| formula | symmetry | case | functional | calculated VBM–CBM gap [eV] | observed |
|---|---|---|---|---|---|
| magnesium mercury iodide MgHgI$_{4}$ | P2$_{1}$/m, monoclinic | - | PBE+D3 | 1.59 | - |
| NdOI | P4/nmm, tetragonal | 2D slab, 1 layer thick | PBE+D3(BJ) | 0.00 | - |
| TaV | Cmmm | (100) surface, 9.7 Å film | GGA-PBEsol | 0.00 | - |
| AlCu intermetallic | R$\bar{3}$m, rhombohedral | (10$\bar{1}$0) facet, slab thickness = 4.8 Å | GGA-PBE | 0.00 | bulk AlCu (C2/m): band gap = 0 eV (metallic, no gap) |
| HfSiN$_{2}$O | Cm, monoclinic | - | GGA-PBE | 3.17 | - |
| TiCo$_{2}$Al intermetallic | P4/mmm, tetragonal | (1 1 0) facet, slab thickness = 8.3 Å | GGA-PBE | 0.00 | - |
| K4Li2AsP | Amm2 | - | HSE06 hybrid DFT | 1.37 | - |
| In$_{3}$Al$_{2}$GaZn$_{3}$O$_{12}$ | Cm, monoclinic | - | PBE+D3 | 1.63 | - |
| titanium oxide TiO$_{2}$ | P6$_{2}$22, hexagonal | - | revPBE | 3.32 | TiO2 (anatase, I41/amd): band gap = 3.2 eV |
| t-ZrO$_{2}$ | - | (1 0 0) facet, slab thickness = 10.8 Å | HSE06@PBE | 5.37 | bulk ZrO2 (tetragonal, P42/nmc): band gap = 5.8 eV |
| rutile SnO$_{2}$ | P4$_{2}$/mnm, tetragonal | (0 0 1) facet, slab thickness = 8.1 Å | optB86b-vdW | 0.39 | bulk SnO2 (rutile, P42/mnm): band gap = 3.54 eV (298 K, direct) |
| In$_{3}$Ga$_{2}$As$_{4}$Sb | Imm2, orthorhombic | (1 0 0) facet, slab thickness = 8.5 Å | GGA-PBE | 0.74 | - |